| crystal | space group | measured | method | result |
|---|---|---|---|---|
| alpha-CsCl | Pm-3m | zone-centre TO phonon 101 cm⁻¹ (single crystal, 298 K) | HSE06 | frequency of the q = 0 transverse optical mode 80.2 cm^-1 |
| CuAl2-type FeGe2 | - | ordered moment 1 μB (for Fe, 4.2 K, approximate) | revPBE+D3 | spin magnetic moment of Fe 1.33 μB |
| olivine-type Mg2GeSe4 | - | - | BEEF-vdW | formation energy per atom -0.84 eV atom⁻¹ |
| SrMn2As2 | P-3m1, no. 164 | ordered moment 3.6 μB (trigonal CaAl2Si2-type, for Mn, neutron diffraction) | r2SCAN0 | spin magnetic moment of Mn 4.43 μB |